DFT results

Ti<sub>2</sub>SiWC<sub>4</sub> (Cm, No. 8) by r2SCAN+rVV10 → density of states within about 0.4 eV of the Fermi level 0.281 states/eV per atom
Mg<sub>2</sub>C<sub>3</sub> (010) (C2/m, No. 12), slab thickness = 7.0 Å by DFT-r2SCAN → ionization energy 4.19 eV
LiUO<sub>3</sub> (R3c, No. 161) by DFT-r2SCAN → largest spin moment on one atom 1.095 μB
RbCl<sub>2</sub>F (010) (Cm, No. 8), slab thickness = 11.5 Å by DFT (LDA) → ionization energy 6.24 eV
Nb<sub>3</sub>Te<sub>2</sub>Se<sub>4</sub> (P1, No. 1) by rVV10 → volume 24.8 Å³ per atom
MgLaCuZn (110) (F-43m, No. 216), slab thickness = 4.9 Å by DFT-r2SCAN → work function 2.84 eV
V<sub>5</sub>MoFe<sub>4</sub> (110) (P4/mmm, No. 123), slab thickness = 4.1 Å by DFT-r2SCAN (remark: doubtful) → magnetic moment 0.02 μB per atom
Hf<sub>8</sub>CN<sub>4</sub> (R-3m, No. 166), hafnium-site zirconium (Zr<sub>Hf</sub>) (3-fold site), 1 out of 32 by BEEF-vdW (remark: doubtful: it includes the strain energy of another functional's geometry) → substitution energy -0.07 eV
PdIn (P6/mmm, No. 191), indium-site cadmium (Cd<sub>In</sub>) (site 2 of 2), 1 out of 18 by DFT-HSE06 → density of states within about 0.4 eV of the Fermi level 0.340 states/eV per atom
W<sub>3</sub>Mo (C2/m, No. 12), neutral vacant tungsten site (Va<sub>W</sub>) (site 3 of 3), supercell size: 32 atoms, chemical potential limit: Mo-rich by MACE-MPA-0 (machine-learned potential) → formation energy 3.36 eV
low-temperature orthorhombic La<sub>2</sub>NiO<sub>4</sub> by DFT-r2SCAN → largest spin moment on one atom 1.659 μB; vs measured: ordered moment 1.7 μB (for Ni, roughly, by neutron diffraction)
Sc<sub>8</sub>C<sub>3</sub>N (R-3m, No. 166), neutral vacant scandium site (Va<sub>Sc</sub>) (next to 2 C and 1 N), 24-site supercell, all Δμ = 0 relative to the elemental phases by r2SCAN+rVV10 (remark: doubtful: it includes the strain energy of another functional's geometry) → formation energy 4.08 eV
Mg<sub>5</sub>Se<sub>2</sub>S<sub>2</sub>Te (Cm, No. 8) by DFT-HSE06 → energy of mixing from Mg5Se4Te and Mg5S4Te in the I4/m structure 5.078 meV/atom
Fe5Pt4Pd (P2/m), Cr substituting for Fe (next to 4 Fe, 2 Pd and 6 Pt), 1 in 20 by HISS (remark: doubtful: the cell isn't fully relaxed) → density of states within about 0.4 eV of the Fermi level 0.209 states/eV per atom, spin polarisation near the Fermi level -24.57 %, net spin moment of the cell 75.08 μB, largest spin moment on one atom 3.600 μB
Zr2WGe2 (P4/mbm), (100) surface, 13.6 Å film by TASK → density of states within about 0.2 eV of the Fermi level 0.532 states/eV per atom
NbVO<sub>5</sub> (P2<sub>1</sub>/m, No. 11) by r2SCAN+D3(BJ) (remark: doubtful) → hole mass (harmonic mean over directions) 2.224 m_e